Simulation summary

Within r²SCAN, Ta₂Nb₄As₃P₃ in C2 is found to have a calculated HOMO-LUMO energy gap ΔE_HL of 0.000 eV.

a CaAuSb(10-10) slab in P6₃mc (16.1 Å film) was studied in r²SCAN, where its mean nearest-neighbour (NN) spacing equals 2.828 Å, its distance between the top and bottom atomic planes of the slab equals 14.87 Å and its separation of the closest pair of atoms equals 2.659 Å.

Within HISS, an ultrathin sheet of ordered Sn₀.₇₅Ge₀.₂₅S₀.₂₅Se₁.₇₅ in Cm (1 layer) is found to have a calculated energy band gap of 1.43 eV.

Within SevenNet-0 (machine-learned potential), KAu₂AsO₄ in I-42m is found to have a V/N of 16.3 Å³ per atom.

Li2SiS3 in Cmc21 was studied in DFT-LDA, where its formation enthalpy equals -1.16 eV per atom.

Pt substituting for Au in Zr2AuAg in I4/mmm (1 in 8) was studied in r²SCAN+D3(BJ)+SOC, where its substitutional energy equals -0.68 eV.

Pb substituting for Ga in AgCd2GaS4 in Pmn21 (1 in 4) was studied in HSE, where its calculated widest band gap in the vicinity of the Fermi level equals 0.695 eV, its calculated HOMO-LUMO energy gap ΔE_HL equals 0.504 eV, its net spin magnetization integrated over the cell equals 1 Bohr magnetons and its largest on-site spin moment equals 0.178 Bohr magnetons. Measurements on undoped AgCd2GaS4 (Pmn21) find a band gap of 2.28 eV (single crystal, 297 K, optical absorption edge).

a Sr₂Ca₂Mg(100) slab in I4/mmm (6.2 Å film) was studied in GGA-PBEsol, where its specific surface energy equals 0.54 J m-2.

A neutral silicon-site vacancy (VSi) (site 4 of 10) in SnGe₃Si₁₀ in R3m (42-atom cell) was studied in r²SCAN, where its mean outward displacement of first-shell atoms from the defect site equals -0.491 Å and its largest host-atom relaxation distance equals 2.070 Å.

The (110) surface of Y4HfN5 in I4/m (5.3 Å film) was studied in DFT-LDA, where its calculated energy band gap equals 0.00 eV.

An antimony substitutional on gallium (SbGa) in zinc-blende GaAs (1 in 16) was studied in r²SCAN+D3(BJ)-ATM, where its substitutional energy equals 2.84 eV.

Within r²SCAN, an iron substitutional on ruthenium (FeRu) (site 2 of 2) in Ru₂Si in Pnma (1 in 16) is found to have a DOS near E_F (about ±0.4 eV) of 0.717 states/eV per atom, a spin polarization P close to the Fermi level of -1.50 %, a net spin magnetization integrated over the cell of 2.286 Bohr magnetons and a largest on-site spin moment of 2.802 Bohr magnetons.

Within GAM, the neutral hydrogen interstitial (Hᵢ) in TiMo₈ in I4/mmm (27-atom cell) is found to have a DOS near E_F (about ±0.4 eV) of 0.523 states/eV per atom.

Within TM, Sn substituting for V in V in Im-3m (1 in 32) is found to have a DOS near E_F (about ±0.4 eV) of 1.487 states/eV per atom.

a CsZnBr₃(001) slab in C2/m (17.4 Å film) was studied in r²SCAN, where its calculated smallest direct gap equals 4.518 eV.

A (100) film of BiAlO3 (about 8 Å thick (on the ordered crystal's own axes), with Sc for the outermost Bi) was studied in r²SCAN, where its ionisation energy equals 6.14 eV.

A neutral native iodine interstitial (Iᵢ) in K₂LaO₆I in Fm-3m (40-atom cell) was studied in r²SCAN, where its largest host-atom relaxation distance equals 0.727 Å.

Within r²SCAN+D4, LuS₂ in C2/m is found to have a harmonic average of the effective mass of holes over crystal directions of 0.828 m_e.

Within PET-OMAD-S (machine-learned potential), YSc2Pd4Zn in R-3m is found to have a second-order elastic constant C44 of 17.72 GPa, a Voigt-Reuss-Hill Poisson ratio ν_VRH of 0.380, a polycrystalline P-wave velocity of 4.039 km s⁻¹, an isotropic aggregate V_S of 1.778 km s⁻¹ and an elastic Debye temperature θ_D of 230.2 K.

Within HSE, the (0001) surface of Au3Sn3Bi in R-3 (12.1 Å film) is found to have a DOS near E_F (about ±0.2 eV) of 0.512 states/eV per atom.

Nb₃VS₈ in Imm2 was studied in rVV10, where its net spin moment equals 0.15 μ_B/atom.

Ga substituting for Ni in NiC4N6 in P42/mnm (1 in 4) was studied in MACE-MPA-0 (machine-learned potential) (remark: doubtful: it relaxed to a cell whose proportions differ from the given one's by over 8%), where its substitutional energy equals -1.59 eV.

Mn₃Si₂ in R-3m was studied in PET-OMat-S (machine-learned potential), where its bulk elastic modulus equals 141 GPa.

Within vdW-DF, a NbVO₅(010) slab in P2₁/m (9.2 Å film) is found to have a calculated smallest direct gap of 1.572 eV.